Compound  Symmetry  System  Method  Remark  Result  expt.
C15 NbCr<sub>2</sub>  Fd-3m  Ru<sub>Cr</sub> defect, 1 of 16 replaced  DFT-r2SCAN  -  substitution energy -0.47 eV  -
HfTe<sub>4</sub>  P4/mcc  (110) face, 18.4 Å thick layer  DFT-PBEsol  -  work function 4.48 eV  -
Pd8Sn  I4/mmm  (110) surface, 17.6 Å film  DFT (LDA)  -  density of states within about 0.2 eV of the Fermi level 1.156 states/eV per atom  -
CaCu<sub>2</sub>O<sub>3</sub>  Pmmn  F<sub>O</sub> defect (4-fold site), 1 of 24 replaced  DFT-PBEsol  -  density of states within about 0.4 eV of the Fermi level 0.306 states/eV per atom  -
InGa5PSb5  P3m1  neutral Ga vacancy (site 5 of 5), 36-atom cell  optPBE-vdW  doubtful  net spin moment of the cell 0.438 μB; largest spin moment on one atom 0.036 μB  -
Hf2Zr3N5  I4/mmm  neutral Zr vacancy (site 1 of 2), 50-atom cell, from the pure elements  DFT-HSE06  doubtful: it includes the strain energy of another functional's geometry  formation energy 2.34 eV  -
Y<sub>3</sub>Zn  P4/mmm  Ga<sub>Zn</sub> defect, 1 of 8 replaced  DFT-PBEsol  -  density of states within about 0.4 eV of the Fermi level 1.230 states/eV per atom  -
BeV<sub>2</sub>O<sub>6</sub>  C2  N<sub>O</sub> defect (site 3 of 3), 2.78% N-doped  DFT-r2SCAN  -  lattice constant a 9.182 Å; lattice constant b 3.670 Å; lattice constant c 6.299 Å; mean distance from the doped site to its 3 nearest neighbours 1.973 Å; change in volume per atom 0.574 %  -
Si<sub>8</sub>CGe<sub>7</sub>  Cm  V<sub>Si</sub><sup>0</sup> defect (site 5 of 6), 32-atom simulation cell, with respect to the elemental phases  PET-OMat-S (machine-learned potential)  -  formation energy 2.03 eV  -
CuHg2InS4  Pmn21  Ge substituting for In, 1 in 4  DFT-HSE06  -  calculated widest gap near the Fermi level 0.527 eV; calculated gap between filled and empty levels 0.000 eV  -
LaSe<sub>2</sub>  C2/m  As<sub>Se</sub> defect (next to 4 La and 1 Se), 1 of 16 replaced  PBEsol0  doubtful  calculated widest gap near the Fermi level 1.067 eV  LaSe2 (P21/c): band gap 1.06 eV (film, optical transmission)
Pt12Sn3Pb  Im-3m  -  PET-OMAD-S (machine-learned potential)  -  formation energy -0.32 eV per atom  -
NbIr<sub>2</sub>Cu  I4/mmm  -  PBEsol+DMFT  -  largest lasting moment of a d shell in the paramagnet 0.051 μB; largest instantaneous moment of a d shell 1.679 μB  -
Ga2Al3PAs4  R3m  -  DFT-PBEsol  -  lowest optical phonon at the zone centre (negative if imaginary) 47.78 cm⁻¹  -
Ru<sub>2</sub>PtCuAl<sub>2</sub>  P4/mmm  Zn<sub>Pt</sub> defect, 1 of 4 replaced  r2SCAN+SOC  -  substitution energy 1.52 eV  -
rhombohedral Bi  R-3m  Be substituting for Bi, 1 in 32  MACE-MPA-0 (machine-learned potential)  -  substitution energy 1.61 eV  -
BaSr<sub>5</sub>Sn<sub>2</sub>Te<sub>8</sub>  Amm2  -  DFT-HSE06  -  volume 37.5 Å³ per atom  -
La<sub>2</sub>STe<sub>2</sub>  Cmc2<sub>1</sub>  (100) face, 9.0 Å thick layer  DFT-HSE06  -  calculated smallest direct gap 1.843 eV  -
MgCd<sub>6</sub>HgTe<sub>8</sub>  Pm  Bi<sub>Te</sub> defect (site 7 of 8), 1 of 16 replaced  DFT-HSE06  doubtful: a missing or small moment may come from starting with too little spin, or none  calculated widest gap near the Fermi level 0.777 eV; net spin moment of the cell 0.000 μB; largest spin moment on one atom 0.000 μB  -
NbS  P-3m1  Pb<sub>Nb</sub> defect, 1 of 18 replaced  GFN1-xTB (tight binding)  doubtful: it relaxed to a cell whose proportions differ from the given one's by over 8%  density of states within about 0.4 eV of the Fermi level 1.546 states/eV per atom  -
WMo<sub>3</sub>C<sub>4</sub>  Pmn2<sub>1</sub>  -  PET-OMAD-S (machine-learned potential)  -  bulk modulus 335 GPa  -
MoRu<sub>4</sub>Al<sub>3</sub>  P4/mmm  Al<sub>Ru</sub><sup>0</sup> defect, 32 atoms per supercell  DFT-PBEsol  doubtful: the average over energy may be far from the value at the Fermi level itself, and can even change the other way  density of states within about 0.4 eV of the Fermi level 0.361 states/eV per atom  -
Ba<sub>2</sub>LaNbO<sub>6</sub>  C2/m  Lu<sub>La</sub> defect, 1 of 4 replaced  SG4  -  calculated widest gap near the Fermi level 3.069 eV; calculated gap between filled and empty levels 3.069 eV  -
Ti3GeO8  P2  neutral Ti vacancy (site 1 of 3), 24-atom cell  DFT-r2SCAN  -  net spin moment of the cell 4 μB; largest spin moment on one atom 0.730 μB  -
Cs2AgAuTe2  P-6m2  -  revTPSS  doubtful: it includes the strain energy of another functional's geometry  formation energy -0.60 eV per atom  -
Sc<sub>2</sub>AlNbO<sub>7</sub>  Cm  V<sub>O</sub><sup>0</sup> defect (site 2 of 5), 33-atom simulation cell, with respect to the elemental phases  r2SCAN+D3(BJ)-ATM  -  formation energy 6.75 eV  -
ScInS3  Cmc21  sheet, 1 layer  HSE06+BSE  -  binding energy of the lowest direct exciton 0.653 eV; energy of the lowest bright exciton 2.717 eV  -
Ca<sub>4</sub>Pd<sub>2</sub>N  I4/mmm  (100) face, 11.7 Å thick layer  DFT-HSE06  doubtful: it includes the strain energy of another functional's geometry  surface energy 0.62 J/m²  -
NiSn<sub>6</sub>Bi  C2/m  -  DFT-r2SCAN  -  calculated band gap 0.00 eV  -
Au<sub>2</sub>ZnAl<sub>2</sub>  Pmmn  -  PET-MAD-S 1.6 (machine-learned potential)  -  bulk modulus 106 GPa  -
Li2CaI4  C2/m  -  SevenNet-0 (machine-learned potential)  without LO-TO splitting  highest zone-center phonon 289 cm⁻¹  -
TiCoNiCu  -  (110)-oriented slab, thickness of about 8 Å, with substitution of the outermost Cu by Al  PBEsol+DMFT  -  largest lasting moment of a d shell in the paramagnet 0.189 μB; largest instantaneous moment of a d shell 1.621 μB; mass enhancement of the quasiparticles 1.275  -